Computed values

formula	space group	functional	remark	result	experiment
SrTeI	P21/c	DFT-HSE06	-	computed direct gap Eg^dir 1.60 eV	-
Li2Tl2SiO4	I-42m	DFT-r2SCAN	-	computed Eg 2.85 eV	-
Zr5Pb3As	P63/mcm	DFT-r2SCAN	-	theoretical density 9.56 g/cc; energy above the lowest-energy combination of other phases -53 meV atom⁻¹; cohesion energy 5.08 eV/atom; density of states at the Fermi energy 0.44 per eV per atom	-
Pt2MnAl	Fm-3m	DFT-r2SCAN	the magnetic order is undecided	magnetic moment per atom 0.00 Bohr magnetons per atom	-
LaSbS3	Pna21	DFT-r2SCAN	-	magnetic moment per atom 0.00 Bohr magnetons per atom	-
silicon(IV) oxide	Pmn21	r²SCAN+rVV10	-	magnetic moment per atom 0.00 Bohr magnetons per atom	-
Sc2MoO6	P312	r²SCAN+rVV10 with independent particles and HSE06's gap, at long wavelengths	-	long-wavelength birefringence in the independent-particle approximation 0.084; long-wavelength refractive index (IPA) 2.35	-
PdBi	P63/mmc	phonons alone in r²SCAN, at 300 K	-	electron MFP at 300 K from r²SCAN 9.8 nm	-
Na2BeCl4	Pna21	DFT-r2SCAN	without LO-TO splitting	highest phonon wavenumber at q = 0 (without LO–TO splitting) 588 cm⁻¹	-
ThCoSi	I41md	DFT-r2SCAN	-	E_f -0.61 eV/atom	-
rock-salt tin monophosphide	-	anisotropic Eliashberg theory in r²SCAN	-	anisotropic Migdal–Eliashberg critical temperature Tc calculated with r²SCAN 2.6 K	superconducting temperature = 2.8 K
In3Se4	R-3m	linear response in PBEsol	-	λe-ph 0.43	-